Experiment gives LaCu2Sn2 (P4/nmm) a = 4.464, c = 10.509 Å (diffraction).
Q: What does DFT (PBEsol) give for LaCu2Sn2 [P4/nmm]?
A: The lattice constant a is 4.451 Å, the lattice constant c is 10.53 Å, the density is 8.018 g/cm³, the mean distance to the nearest neighbour is 2.728 Å and the shortest distance between two atoms is 2.523 Å.

Task: estimate the DFT (PBE) result for C substituting for N (site 3 of 4) in Ga3Al3N4As2 [P1] (1 in 8).
Answer: calculated gap between filled and empty levels 0.000 eV

Task: estimate the PW91 result for the (100) facet of orthorhombic PtSi (11.1-Å-thick slab).
Answer: density of states within about 0.2 eV of the Fermi level 0.296 states/eV per atom

Q: What does DFT (PBEsol) give for NaAg3I4 [#215]?
A: The energy of mixing from AgI and NaI in the F-43m structure is 6.807 meV/atom.